| Compound | Symmetry | Functional | Remark | ΔE_f [eV per atom] | experiment |
|---|---|---|---|---|---|
| B1 sodium fluoride | - | DFT (r2SCAN) | - | -2.95 | formation enthalpy -571 kJ/mol, or -2.96 eV/atom (298 K) |
| CaCu5-type lanthanum pentanickel | - | B3LYP | - | -0.37 | formation enthalpy -159.1 kJ/mol, or -0.2748 eV/atom (298 K, HCl solution calorimetry) |
| rock-salt scandium(III) nitride | Fm-3m | MS2 | - | -2.05 | formation enthalpy -284.5 kJ/mol (single crystal, 298 K) |
| Pd2ZrGa | Fm-3m | DFT-PBE | - | -0.72 | - |
| dirubidium carbonate (Rb2CO3) | P2_1/c | LAK | - | -1.92 | formation enthalpy -1179 kJ/mol, or -2.037 eV/atom (298 K) |
| β-dimolybdenum nitride | - | DFT-PBE | - | -0.27 | formation enthalpy -81.89 kJ/mol (powder, 298 K, combustion calorimetry) |
| scandium silicide (Sc5Si3) | P6_3/mcm | HSEsol | - | -0.86 | formation enthalpy -719.1 kJ/mol (solute-solvent drop calorimetry at 1473 K) |
| LiCrGe2O6 | P2_1/c | rev-vdW-DF2 | - | -1.92 | - |
| CaTi2O4-type magnesium chromite | - | r2SCAN+D4 | - | -2.59 | MgCr2O4 (Fd-3m): formation enthalpy -418.54 kcal/mol (298 K) |
| β-K3AlF6 | I4/m | SCAN | - | -3.47 | K3AlF6 (I41/a): formation enthalpy -3358.1 kJ/mol |
| CsCl-type HoRh | - | RPBE | - | -0.87 | formation enthalpy -174 kJ/mol (298 K, high temperature calorimetry) |
| wurtzite zinc monoxide | - | B3LYP | - | -1.67 | formation enthalpy -350.46 kJ/mol (single crystal, 298.15 K, calorimetry) |
| rock-salt CoO | Fm-3m | r2SCAN+D3 | D3 may have made this false | -1.10 | formation enthalpy -239.3 kJ/mol (cubic, 298 K) |
| Tm2CdS4 | Fd-3m | vdW-DF2 | - | -1.84 | - |
| K3Mo10O30 | C2/m | r2SCAN+U | - | -2.01 | - |
| β-pyrochlore CsOs2O6 | - | optB88-vdW | - | -1.47 | - |
| calomel (mercury monochloride) | - | HSE06+D3 | - | -0.69 | formation enthalpy -265 kJ/mol for Hg2Cl2 (298 K) |
| B1 silver monobromide | - | BLYP | - | -0.38 | formation enthalpy -100.37 kJ/mol (298 K) |
| Cs2ZnGe3Se8 | P212121 | DFT-PBEsol | - | -0.63 | - |
| intermetallic YAu2 | I4/mmm | PBE0 | - | -0.88 | formation enthalpy -253.8 kJ/mol (high-temperature direct synthesis calorimetry) |
| dicesium chromate (Cs2CrO4) | Pnma | DFT-PBEsol | - | -2.09 | formation enthalpy -1429 kJ/mol (orthorhombic) |
| monoclinic perovskite bismuth manganese trioxide | C2/c | r2SCAN+rVV10 | - | -1.75 | - |
| bytízite (Cu3SbSe3) | - | DFT-PBEsol | - | -0.12 | formation enthalpy -164 kJ/mol (powder, 298 K, EMF) |
| YAH (yttrium monoaluminate) | - | B3LYP | - | -3.60 | YAlO3 (perovskite, Pnma): formation enthalpy -1813.4 kJ/mol, or -3.7589 eV/atom (298 K) |